formula	space group	system	method	remark	calculated Eg (direct) [eV]	measured
tetragonal HfO₂	-	(100) surface plane, 9.0 Å slab	HSEsol	-	4.671	bulk HfO2 (monoclinic, P21/c): smallest direct gap = 5.61 eV (powder, 300 K, diffuse reflectance)
CuPt-ordered GaAlAs₂	R3m	(112̄0) surface plane, 4.1 Å slab	hybrid DFT (HSE06)	-	2.582	-
HfTiS4	P2/m	sheet, 2 layers	DFT (PBEsol)	-	0.324	-
CsCdBr₃	P6₃/mmc	(101̄0) surface plane, 6.6 Å slab	DFT (PBEsol)	-	3.233	bulk CsCdBr3 (P63/mmc): optical gap = 4.1 eV (experimental value quoted from earlier work)
In₃Ga₃Se₄Te₂	Cm	freestanding sheet, 1 layer thick	PBE+D3(BJ)	-	1.689	-
wurtzite BP	-	(112̄0) surface plane, 4.8 Å slab	HSE06@PBE	-	1.559	BP (F-43m): smallest direct gap = 4.25 eV (film, photo- and electroreflectance)
CdZnCl₂Br₂	Cm	freestanding sheet, 2L	DFT (LDA)	-	3.317	-
In₂SeS	Pm	-	SCAN	-	0.919	-
CuPt-ordered Ga₂PAs	R3m	-	PBE0@PBE	-	2.130	GaP0.5As0.5 (alloy, F-43m): smallest direct gap = 2.04 eV (polycrystal, 1e+17 carriers per cm³, 300 K, electroreflectance)
BaSrF₄	R3̄m	-	HSE06@PBE	-	8.640	-
Al₅GaN₆	P31m	(101̄0) surface plane, 4.7 Å slab	hybrid DFT (HSE06)	-	3.126	-
rock-salt SrTe	Fm3̄m	(110) surface plane, 7.0 Å slab	DFT (PBEsol)	-	0.983	bulk SrTe (Fm-3m): smallest direct gap = 3.6 eV (optical spectroscopy)
Al₅PAs₄	I4̄m2	-	hybrid DFT (HSE06)	-	2.284	-
α-quartz SiO2	P3221	(0001) surface, 14.7 Å film	HSE06@PBE	-	5.556	bulk SiO2 (P42/mnm): optical gap = 8.75 eV (single crystal, 290 K, optical absorption threshold)
In5PAs4	I-4	(100) surface, 4.8 Å film	DFT (PBEsol)	-	0.328	-
monoclinic GaAlO₃	C2/m	(100) surface plane, 11.5 Å slab	HSE06@PBE	-	5.154	GaAlO3 (alloy, R-3c): band gap = 6.45 eV (film, XPS energy-loss onset)
HgCd₂S₂Se	P3m1	-	hybrid DFT (HSE06)	-	0.853	-
β-Li₅AlO₄	-	(010) surface plane, 9.6 Å slab	WC	-	3.280	-
akimotoite (MgSiO₃)	R3̄	(112̄0) surface plane, 9.4 Å slab	DFT (r2SCAN)	-	4.520	bulk MgSiO3 (enstatite, Pbca): band gap = 8.8 eV (300 K, normal-incidence specular reflectance)
InAlZnO₄	R3m	(112̄0) surface plane, 4.9 Å slab	HSEsol	-	2.678	-
Sn4Se5S3	Cm	sheet, 1 layer	r2SCAN+D3(BJ)	-	1.224	-
ilmenite NaSbO3	R-3	(10-11) surface, 4.5 Å film	DFT (PBE)	-	2.344	bulk NaSbO3 (ilmenite, R-3): band gap = 3.6 eV
2H-PbI₂	-	freestanding sheet, 1 layer thick	HSE06@PBE	-	3.593	bulk PbI2 (P-3m1): band gap = 2.53 eV (low temperature, exciton energy plus binding energy, exciton spectroscopy)
Ga₃P₂As	Cm	(010) surface plane, 11.7 Å slab	PBE+D3(BJ)	-	1.591	-
Te₂Se	C2	-	PBE+D3	doubtful: the gap is so narrow that the bands may be crossed or inverted	0.261	-
HfTiO₄	P2₁/m	-	HSEsol	-	5.023	-
CdI2-type HfS₂	-	freestanding sheet, 2L	optB88-vdW	-	2.072	-
K₄NaCl₅	Immm	(010) surface plane, 9.2 Å slab	HSE06@PBE	-	6.191	-
beta-Si₃N₄	-	(0001) surface plane, 4.4 Å slab	HSE06@PBE	-	2.751	bulk Si3N4 (γ, spinel, Fd-3m): band gap = 5.05 eV
Na3AlP2	Ibam	-	HSE06+D3(BJ)	-	2.361	-
In₂GaAlN₄	Cm	-	HSE06@PBE	-	1.771	-
LuF₃	P3̄m1	(101̄0) surface plane, 9.9 Å slab	HSE06@PBE	-	9.543	-